DFT results

Task: estimate the PET-OMAD-S (machine-learned potential) result for orthorhombic Ti2NbVSi4 (Pmmm).
Answer: shear modulus (Hill average) 50.18 GPa, Young's modulus (Hill average) 135.5 GPa, Poisson's ratio (Hill average) 0.350, longitudinal speed of sound in a polycrystal 6.498 km/s, transverse speed of sound in a polycrystal 3.120 km/s and elastic Debye temperature 431.6 K

Q: What does DFT (LDA) give for trigonal MgCdHgTe3 (P3m1)?
A: The bulk modulus is 45 GPa.

Q: What does DFT (PBE) give for orthorhombic CoNiGe2 (Pmc21)?
A: The density of states within about 0.2 eV of the Fermi level is 0.374 states/eV per atom.

Task: estimate the PET-OMat-S (machine-learned potential) result for rhombohedral In6AlAs4Sb3 (R3m) (remark: without LO-TO splitting).
Answer: top optical phonon 302 cm-1

Task: estimate the DFT (PBE) result for a 2D sheet of SnTe2.
Answer: density of states within about 0.2 eV of the Fermi level 0.501 states/eV per atom

Q: What does DFT (r2SCAN) give for monoclinic H4MnO2BrCl (Cm) (uniaxial [010] strain of +1.5%, laterally clamped)?
A: The largest spin moment on one atom is 4.564 μB.

Task: estimate the DFT (PBEsol) result for trigonal LaLuAl2O6 (P-3m1) (at p = 3 GPa).
Answer: computed smallest direct gap 3.690 eV

Q: What does HSE06@PBE give for tetragonal HfZrC2O8 (I-4m2) (at p = 3 GPa)?
A: The computed band gap is 6.55 eV.

Q: What does DFT (PBEsol) give for orthorhombic ordered Si3.5Ge1.5C2 (Imm2) ((001) plane strained biaxially by +1.5%)?
A: The longest distance from Ge to its first shell of neighbours is 2.350 Å and the strain normal to the (001) plane is -1.199 %.

Q: What does PET-OMAD-S (machine-learned potential) give for trigonal AlWCO (P3m1)?
A: The elastic constant C11 is 239.4 GPa, the elastic constant C12 is 254.6 GPa, the elastic constant C13 is 183.8 GPa, the elastic constant C33 is 252.9 GPa and the elastic constant C44 is -28.32 GPa.

Experiment gives NaH (Fm-3m) a highest zone-centre phonon of 500.3 cm⁻¹ (powder, zone-centre TO phonon).
Task: estimate the DFT (PBEsol) result for B1 NaH (remark: doubtful; without LO-TO splitting).
Answer: top optical phonon 522 cm-1

Task: estimate the MACE-MPA-0 (machine-learned potential) result for rhombohedral HfTiC (R3m) ((0001) plane strained biaxially by +1%).
Answer: energy relative to the unstrained cell 3.080 meV/atom and mean in-plane stress, positive in tension 3.305 GPa

Task: estimate the DFT (PBEsol) result for tetragonal Sr2TiRuO6 (I4/m) (cell parameters taken from Sr2HfRuO6).
Answer: density of states within about 0.2 eV of the Fermi level 0.273 states/eV per atom, spin polarisation near the Fermi level -70.46 % and largest spin moment on one atom 1.359 μB

Task: estimate the DFT (PBE) result for orthorhombic HfTi2VO8 (Pmmm).
Answer: volume 11.1 Å³/atom

Q: What does DFT (PBEsol) give for RuPtInSb (Cm) (+2.4% biaxial strain in the (001) plane, other dimensions held)?
A: The density of states within about 0.2 eV of the Fermi level is 0.509 states/eV per atom.

Task: estimate the DFT (PBE) result for rhombohedral LaCeH6 (R-3m) ((11-20) plane strained biaxially by +3%).
Answer: lattice constant c 19.66 Å, density 5.428 g/cm³, mean distance to the nearest neighbour 2.380 Å, shortest distance from Ce to its first shell of neighbours 2.384 Å, longest distance from Ce to its first shell of neighbours 2.438 Å and strain normal to the (11-20) plane -1.257 %

Task: estimate the PET-OMat-S (machine-learned potential) result for trigonal InGaAl4N6 (P3m1) ((0001) plane strained biaxially by -0.75%).
Answer: energy relative to the unstrained cell 1.626 meV/atom and mean in-plane stress, positive in tension -3.030 GPa

Q: What does DFT (PBEsol) give for rhombohedral InGaAsSb (R3m) (cell parameters taken from InGaPSb)?
A: The mean distance to the nearest neighbour is 2.505 Å and the mean distance from the As site to its 4 nearest neighbours is 2.551 Å.

Q: What does DFT (r2SCAN) give for monoclinic Pb6TeS2Se3 (Cm)?
A: The computed band gap is 0.70 eV.

Q: What does MACE-MPA-0+D3(BJ) (machine-learned potential) give for tetragonal SnMgS2 (I4mm)?
A: The lowest optical phonon at the zone centre (negative if imaginary) is 54.27 cm⁻¹.

Task: estimate the PBE+D3(BJ) result for trigonal Hg2Ga2SSe3 (P3m1).
Answer: energy of formation -0.16 eV/atom

Q: What does SevenNet-l3i5 (machine-learned potential) give for tetragonal ScAlP2 (P4/mmm)?
A: The lowest optical phonon at the zone centre (negative if imaginary) is 76.74 cm⁻¹.

Task: estimate the PBE+U result for orthorhombic CsGdGeSe4 (P212121).
Answer: largest spin moment on one atom 6.880 μB

Q: What does DFT (PBEsol) give for rhombohedral ThPb (R-3m)?
A: The energy of formation is -0.23 eV/atom.

Task: estimate the DFT (r2SCAN) result for Pt2Al3 (P-3m1).
Answer: volume 15.9 Å³/atom

Task: estimate the PET-MAD-S 1.6 (machine-learned potential) result for orthorhombic Ta2NbWO8 (Imm2) ((001) plane strained biaxially by +1.6%).
Answer: volume 11.8 Å³/atom

Q: What does PET-OMat-S (machine-learned potential) give for IrCo2NiAl4 (P4/mmm)?
A: The bulk modulus is 180 GPa.

Task: estimate the WC result for CaCdF4 (P4/mmm).
Answer: computed smallest direct gap 4.130 eV

Task: estimate the rev-vdW-DF2 result for trigonal TiMoTe4 (P-3m1).
Answer: lattice constant a 3.622 Å, lattice constant c 27.59 Å, density 6.932 g/cm³, mean distance to the nearest neighbour 2.756 Å, shortest distance from Mo to its first shell of neighbours 2.747 Å and longest distance from Mo to its first shell of neighbours 2.748 Å

Task: estimate the DFT (r2SCAN) result for monoclinic SnGeSi2O8 (Pm).
Answer: shortest distance from Sn to its first shell of neighbours 1.986 Å and longest distance from Sn to its first shell of neighbours 2.078 Å

Q: What does PET-OMat-S+D3(BJ) (machine-learned potential) give for orthorhombic CsAuTe (Pmma) ((001) plane strained biaxially by -3.6%)?
A: The energy relative to the unstrained cell is 5.144 meV/atom and the mean in-plane stress, positive in tension is -0.633 GPa.

Q: What does SevenNet-l3i5 (machine-learned potential) give for tetragonal Sr3HfZr2O9 (P4/mmm)?
A: The lowest optical phonon at the zone centre (negative if imaginary) is -71.67 cm⁻¹.